potassium niobate [Amm2, orthorhombic], (001) plane strained biaxially by -2.4%
functional: PBEsol
volume: 12 A^3/atom
observed: unstrained KNbO3 (Amm2): volume = 12.94 Å³/atom (diffraction)